Crystal	Symmetry	Case	observed	Functional	Result
CdCl2 (cadmium chloride)	R-3m	ultrathin sheet, thickness of 2 layers	bulk CdCl2 (R-3m): band gap = 6.4 eV (single crystal, near-normal-incidence reflectance)	HSE06@PBE	computed minimum vertical band gap 5.024 eV
In2GaAlP4 (indium gallium aluminum phosphide)	Cm	-	-	PBEsol	arithmetic mean of the Voigt and Reuss shear moduli 39.49 GPa; aggregate Young's modulus Y (VRH) 100.9 GPa; isotropic Poisson ratio (VRH) 0.278; hardness (Vickers, empirical estimate) 5.963 GPa; polycrystalline P-wave velocity 5.579 km s⁻¹; vt (polycrystal) 3.095 km s⁻¹
TiNbO4	Cmmm	(010) surface, 6.8 Å film	-	RPBE	density of states N(E) averaged over approximately EF ± 0.2 eV 0.678 states/eV per atom
HfPtSi2 (hafnium platinum silicide)	Pmn21	-	-	PET-OMat-S (machine-learned potential)	volume 15.7 A^3/atom
Al4SbP3	P-43m	Sn substituting for Sb, 1 in 4	-	PBEsol	ΔE_sub 1.58 eV
chalcopyrite GaAgS2 (110) surface	I-42d	d_slab = 4.0 Å	-	PBE	IP 6.29 eV
Na6SbBi (11-20) surface	P-6m2	d_slab = 13.6 Å	-	PBE	electron affinity (EA) 3.48 eV
WMo3S8 (tungsten molybdenum sulfide)	Imm2	Fe_Mo (site 2 of 2), substituted fraction x = 1/6	-	PBE+D3(BJ)	total spin magnetic moment of the cell 2.002 Bohr magnetons; largest local spin magnetic moment μ_spin 1.756 Bohr magnetons
beta-HgS (110) surface	-	d_slab = 4.2 Å	HgS (phase not stated): ionisation energy = 5.9 eV (photoelectric threshold)	PBEsol	IP 5.54 eV
β-Si3N4	P63/m	(0001) surface, 7.3 Å film	Si3N4 (amorphous): electron affinity = 2.1 eV	revPBE	electron affinity (EA) 3.63 eV
SnPb4S2Te3 (11-20) surface	R-3m	d_slab = 8.8 Å	-	BLYP	IP 4.42 eV
InAlN2 (indium aluminum nitride)	P3m1	(11-20) face, d_slab = 9.9 Å	-	PBE+D3(BJ)	electron affinity (EA) 4.23 eV
ReTaS2Te2	Imm2	-	-	r2SCAN	density of states N(E) averaged over approximately EF ± 0.4 eV 0.440 states/eV per atom
Cd2ZnS3 (cadmium zinc sulfide)	P3m1	Al_Zn (site 1 of 2), substituted fraction x = 1/6	-	MACE-MPA-0 (machine-learned potential)	ΔE_sub -0.25 eV
BiCuOTe	P4/nmm	neutral Bi_Te, supercell size: 32 atoms, reference: pure elements	-	MACE-MPA-0 (machine-learned potential)	E_form 1.22 eV
TiNbGe4 (titanium niobium germanide)	F222	-	-	r2SCAN	unit-cell parameter a 5.025 Å; lattice parameter b 8.684 Å; unit-cell parameter c 8.812 Å